Computed values

compound; space group; case; method; remark; result; lab value
tetragonal scheelite BVO; -; Co_{Bi} center, site fraction 1/4; RS-DDH; -; "calculated widest gap near the Fermi level 1.890 eV; calculated gap between filled and empty levels 1.890 eV; net spin moment of the cell 4 μB; largest spin moment on one atom 3.027 μB"; -
Al2Na2SSe3; C2, No. 5; Sn_{Al} center, site fraction 1/8; SCAN+rVV10; -; "calculated widest gap near the Fermi level 1.316 eV; calculated gap between filled and empty levels 0.267 eV"; -
AlAsGa2S2Te; Cm, No. 8; -; PBEsol; -; volume 23.8 Å³/atom; -
Ta2Mo5; I4/mmm; (101) surface, 9.4 Å film; SOGGA; -; work function 3.74 eV; -
BiSbSe3; Pmn2_1, No. 31; free-standing 2D crystal, 2 layers thick; rVV10; -; mean electron mass 0.18 m_e; -
AgCu2; Fd-3m, No. 227; neutral Ag_{Cu} center, supercell of 48 atoms; PBEsol; -; density of states within about 0.4 eV of the Fermi level 0.294 states/eV per atom; -
Hf12In3Ga; P4/mmm; -; r²SCAN; -; "lattice constant a 4.384 Å; lattice constant c 17.52 Å"; -
CuNi4(110) surface; I4/m, No. 87; 11.7 Å thick; PBEsol; -; net moment 0.47 μB/atom; -
RbScTe2(11-20) surface; P6_3/mmc, No. 194; 10.6 Å thick; r²SCAN; -; electron affinity 3.01 eV; -
AuInTi; Cmcm, No. 63; -; r2SCAN+D3(BJ)+SOC; -; volume 18.0 Å³/atom; -
PdPtSTe3; P3m1, No. 156; free-standing 2D crystal, 1-layer; HSE06+D3(BJ); doubtful: the average over energy may be far from the value at the Fermi level itself, and can even change the other way; density of states within about 0.2 eV of the Fermi level 0.457 states/eV per atom; -
In2Pd9Y; P4/mmm, No. 123; Ni_{Pd} center (site 4 of 4), site fraction 1/18; r²SCAN; -; substitution energy 0.80 eV; -
HfNb2P; Cmcm, No. 63; Mo_{Hf} center, site fraction 1/6; MACE-MPA-0 (machine-learned potential); -; substitution energy 1.36 eV; -
Na3LiPo4Se4S4; C222; -; PET-MAD-S 1.6 (machine-learned potential); -; volume 25.0 Å³/atom; -
C5MoSi3W; R3m, No. 160; P_{C} center (next to 1 Mo and 3 Si), site fraction 1/20; r²SCAN; doubtful: the average over energy may be far from the value at the Fermi level itself, and can even change the other way; density of states within about 0.4 eV of the Fermi level 0.350 states/eV per atom; -
BIrNSr(100) surface; P4/nmm, No. 129; 16.9 Å thick; PBEsol; -; surface energy 1.68 J/m2; -
NV2Zn; P6_3/mmc, No. 194; neutral Va_{V} center, supercell of 32 atoms; PBEsol+DMFT; -; "largest lasting moment of a d shell in the paramagnet 0.408 μB; largest instantaneous moment of a d shell 1.893 μB"; -
GaMgSc(010) surface; Pnma, No. 62; 8.7 Å thick; r²SCAN; -; work function 3.80 eV; -
Pd5Ag2; C2/c; -; r2SCAN-L; -; density of states within about 0.4 eV of the Fermi level 1.308 states/eV per atom; -
H6KRhSr(110) surface; F-43m, No. 216; 5.4 Å thick; mBEEF; -; ionization energy 5.24 eV; -
Mg5Ga2 (pentamagnesium digallide); C2/c, No. 15; (001) surface plane, 4.5 Å thick; r²SCAN; -; work function 3.66 eV; -
Ir3Ni4; I4/mmm, No. 139; -; PBEsol; -; "lattice constant a 2.653 Å; lattice constant c 23.98 Å; density 15.96 g/cm³; mean distance to the nearest neighbour 2.501 Å; mean distance from Ni to its 12 nearest neighbours 2.555 Å"; -
Ru2Ni3Cu2; R3m; Ag substituting for Cu (next to 6 Cu and 6 Ni), 12.5% Ag; r²SCAN; -; "density of states within about 0.4 eV of the Fermi level 0.996 states/eV per atom; spin polarisation near the Fermi level -36.52 %; net spin moment of the cell 7.779 μB; largest spin moment on one atom 0.737 μB"; -
Ba5Ca; P-62m; (10-10) surface, 12.8 Å film; HSE06; doubtful: the cells may differ in a second way, such as a distortion that only some of them made, so their differences needn't come from the stated change; density of states within about 0.2 eV of the Fermi level 1.376 states/eV per atom; -
NO2Zr8; -; (10-10)-cut slab, film thickness ~12 Å, plane indexed on the ordered lattice, C replacing the outermost O atoms; r²SCAN; -; work function 3.50 eV; -
LaYAgCu; P4mm; (110) surface, 10.0 Å film; PBEsol; -; work function 3.01 eV; -
scheelite-type zirconium silicate; -; Pd_{Zr} center, site fraction 1/4; DD-RSH-CAM; doubtful; calculated widest gap near the Fermi level 4.009 eV; undoped ZrSiO4 (I41/amd): band gap = 7.1 eV (estimate from synchrotron-excited luminescence spectra)
NbGa5Se9; P1; close pair; PBEsol0; -; "calculated widest gap near the Fermi level 1.857 eV; calculated gap between filled and empty levels 1.857 eV"; -
Hf2AsP; R3m; -; optB86b-vdW; -; density of states within about 0.4 eV of the Fermi level 0.201 states/eV per atom; -
Al3As5In4P2; P1, No. 1; S_{As} center (site 2 of 5), site fraction 1/10; r²SCAN; -; "lattice constant a 4.131 Å; lattice constant b 7.158 Å; lattice constant c 12.48 Å; mean distance from the doped site to its 4 nearest neighbours 2.590 Å; change in volume per atom 0.122 %"; -
MgC2 (magnesium acetylide); P4_2/mnm, No. 136; Ag_{Mg} center, site fraction 1/16; MACE-MPA-0 (machine-learned potential); -; substitution energy 2.96 eV; -
Ga3Mo2Ta4Zn; Amm2, No. 38; -; SG4; doubtful: the cell and its end members may not have kept one structure; energy of mixing from Ta2MoGa2 and Ta2MoZn2 in the P4/mbm structure -25.55 meV/atom; -